Formula, Symmetry, System, experimental value, Method, Remark, Result
Cd4P2I3, Pbca, -, "a = 12.654, b = 12.89, c = 12.725 Å (diffraction, on the paper's own axes)", r2SCAN+D4, -, cell length a 12.648 Å; unit-cell parameter b 12.960 Å; length of lattice vector c 12.737 Å
C14 HfAl2, #194, -, -, MS2, -, formation energy per atom -0.45 eV atom⁻¹
cubic Co3O4, -, -, formation enthalpy = -1.319 eV/atom, revTPSS, -, formation energy per atom -1.07 eV atom⁻¹
bertrandite (Be4Si2O7(OH)2), -, -, "bulk modulus = 70 GPa (bertrandite, single crystal, isothermal, static compression)", "r2SCAN, Reuss's bound, as under hydrostatic pressure", -, B0 73 GPa
pyrochlore Sn2Ta2O7, -, -, a = 10.47 Å (diffraction), r2SCAN0, -, cell length a 10.581 Å
monoclinic MoF5, #12, -, -, PBE+U, it relaxed far from the starting structure, total magnetic moment per atom 0.00 Bohr magnetons per atom
cubic ZnS2, #205, -, "a = 5.954 Å (pyrite, synthesized under high pressure)", vdW-DF2, -, cell length a 6.190 Å
monoclinic KPb2Cl5, #14, structure relaxed with r2SCAN+rVV10, band gap = 4.79 eV (monoclinic), PBE0, it relaxed far from the starting structure, computed minimum vertical gap between the valence and conduction bands 5.43 eV
NaCl-type HoN, -, -, formation enthalpy = -356 kJ/mol (rock salt), AM05, -, formation energy per atom -1.77 eV atom⁻¹
HoFeO3 perovskite, -, -, "band gap = 2.07 eV (orthorhombic GdFeO3-type perovskite, powder, 300 K, UV-Vis-NIR absorption)", HSE06, 4f levels left out, computed minimum vertical gap between the valence and conduction bands 3.65 eV
Ba2NiWO6, Fm-3m, -, -, HSE06, in its own antiferromagnetic order, total magnetic moment per atom 0.00 Bohr magnetons per atom
scheelite-type BaWO4, I41/a, -, bulk modulus = 57 GPa, BEEF-vdW, -, B0 51 GPa
zinc blende CdS, -, -, "CdS (P63mc): Young's modulus = 45 GPa; CdS (hexagonal, P63mc): shear modulus = 15 GPa (293 K, polycrystal average from single-crystal data), Poisson's ratio = 0.38 (polycrystal, 293 K)", r2SCAN, -, isotropic shear modulus 17.1 GPa; Young's modulus of a randomly oriented polycrystal 46.8 GPa; ν_iso 0.371; elastic constant C11 72.7 GPa; elastic constant C12 54.3 GPa; elastic constant C13 54.3 GPa
spinel ZnGa2O4, Fd-3m, -, bulk modulus = 233 GPa (spinel), revPBE, -, B0 159 GPa
monoclinic Cu2GeS3, -, -, -, PBE0, -, B0 74 GPa
yttrium aluminum garnet (Y3Al5O12), -, -, "formation enthalpy = -7177 kJ/mol (298 K, calorimetry)", HSE06, -, formation energy per atom -3.42 eV atom⁻¹
rhombohedral RbClO3, #160, -, -, AM05, it relaxed far from the starting structure; without LO-TO splitting, ω_max(Γ) 938 cm^-1
monoclinic KYbSiS4, #4, -, "volume = 24.10 Å³/atom (298 K, diffraction)", vdW-DF3-opt2, -, cell volume per atom 23.7 Å3/atom
InF3, R-3c, -, band gap = 8.2 eV, r2SCAN0, -, computed minimum vertical gap between the valence and conduction bands 7.82 eV
orthorhombic SmAlO3, -, -, -, r2SCAN, "of the electrons alone, at long wavelengths", n_max − n_min 0.0396
LuFe2O4, R-3m, -, "a = 3.441, c = 25.239 Å (polycrystal, laboratory XRD)", vdW-DF3-opt2, -, cell length a 3.404 Å; length of lattice vector c 25.110 Å
1T-ZrS2, -, -, -, revPBE+D3, -, ω_max(Γ) with LO-TO splitting 351 cm^-1
hexagonal Fe2P, -, -, -, r2SCAN+D4, -, isotropic shear modulus 120 GPa; Young's modulus of a randomly oriented polycrystal 308 GPa; ν_iso 0.280; elastic constant C11 398 GPa; elastic constant C12 161 GPa; elastic constant C13 159 GPa
MnI2, P-3m1, -, -, r2SCAN, -, cell volume per atom 35.5 Å3/atom